Calculations on a free-standing 2D crystal of orthorhombic BN (#42) (1 layer) with LDA yield a VBM depth below vacuum of 6.13 eV.

With PBEsol, we obtain for a neutral germanium-on-palladium antisite defect in MnP-type PdGe (32-atom cell) a near-Fermi-level density of states (DOS, window half-width ≈ 0.4 eV) of 0.330 states/eV per atom.

Calculations on CsRbAgInCl6 (F-43m) with PBE (remark: doubtful) yield a static εr of 14.4.

Calculations on a free-standing 2D crystal of monoclinic GeSSe (#11) (1 layer) with vdW-DF-cx yield an electron affinity (EA) of 5.67 eV.

Calculations on a tantalum-on-niobium substitution (4-fold site) in tetragonal Nb3Ga2 (#127) (1 in 18) with r2SCAN yield a cell parameter a of 6.898 Å, a c-axis lattice parameter of 3.507 Å, an avg. dopant–NN distance (4 neighbors) of 2.725 Å and an atomic volume change ΔΩ/Ω0 of -0.094 %.

Calculations on ZrN (P63/mmc) with PBE (remark: doubtful) yield an average Fermi velocity of 5.806 10⁵ m/s.

Calculations on the (010) facet of orthorhombic BiAuO3 (#40) (6.6 Å film) with PBEsol yield an electron affinity (EA) of 4.34 eV.

With PBE, we obtain for Ga substituting for Ge (site 1 of 2) in Ge2SiN4 (Cc) (1 in 8) a ΔE_sub of 0.54 eV.

Calculations on the (001) facet of tetragonal RuO2 (#136) (7.7 Å film) with vdW-DF-C09 yield a work function φ of 4.32 eV. Experiment gives RuO2 (P42/mnm) a work function of 5 eV.

Calculations on the (10-10) facet of wurtzite ZnTe (#186) (3.7 Å film) with HSE06@PBE yield an electron affinity (EA) of 2.78 eV. Experiment gives ZnTe (zincblende, F-43m) an electron affinity of 3.53 eV (300 K).

Calculations on a gallium-on-silicon substitution (site 3 of 5) in monoclinic Si5C2Ge3 (#8) (1 in 15) with GFN1-xTB (tight binding) yield a near-Fermi-level density of states (DOS, window half-width ≈ 0.4 eV) of 0.122 states/eV per atom.

Calculations on tetragonal La4Mn3FeSi4 (#121) with PBEsol yield a theoretical Eg of 0.00 eV.

Calculations on the (10-11) facet of hexagonal NbFe6Ge6 (#191) (11.5 Å film) with PBE yield a work function φ of 4.53 eV.

Calculations on the (11-20) facet of trigonal SnSi5 (#156) (5.9 Å film, hydrogen-capped) with PBE yield a VBM depth below vacuum of 4.84 eV.

Calculations on P substituting for C in Si3CGe2 (P3m1) (under +2.25% of biaxial strain in the (0001) plane (on the ordered crystal's own axes), 1 in 4) with PW91 (remark: doubtful: it includes the strain energy of another functional's geometry) yield a ΔE_sub of -2.43 eV.

With PBEsol, we obtain for a neutral Al vacancy (site 5 of 6) in GaAl6P7 (Cm) (42-atom cell) (remark: doubtful) a total spin magnetic moment of the cell of 0.500 μB and a largest local magnetic moment (spin contribution) of 0.069 μB.

Calculations on tetragonal Sr2RuNbO6 (#87) with RPBE yield a magnetization M of 0.10 μB/atom.

With rVV10, we obtain for a sheet of AgBP2S6 (C2) (1 layer) an enthalpy of formation of -0.14 eV per atom.

Calculations on a sodium-on-potassium substitution in tetragonal KLaHf2O6 (#121) (1 in 4) with MACE-MPA-0 (machine-learned potential) yield a ΔE_sub of 0.11 eV.

With PBE, we obtain for the (110) surface of RuRhCo2 (P4/mmm) (3.7 Å film) a magnetization M of 1.04 μB/atom.

With revPBE+D3(BJ), we obtain for the (10-10) facet of hexagonal In (#194) (8.7 Å film) a near-Fermi-level density of states (DOS, window half-width ≈ 0.2 eV) of 0.484 states/eV per atom.

Calculations on triclinic Al3In5O12 (#1) with SevenNet-0 (machine-learned potential) yield a transverse elastic wave velocity in the polycrystal of 3.239 km/s and an elastic Debye temperature θD of 486.0 K.

With CHGNet 0.3.0 (machine-learned potential), we obtain for monoclinic CrF2 (#14) a volume of 13.7 Å³ per atom. Experimentally, it has a volume of 12.96 Å³/atom (diffraction).

With LDA, we obtain for the (001) facet of monoclinic SiGe (#15) (7.2 Å film, hydrogen-capped) a VBM depth below vacuum of 4.46 eV.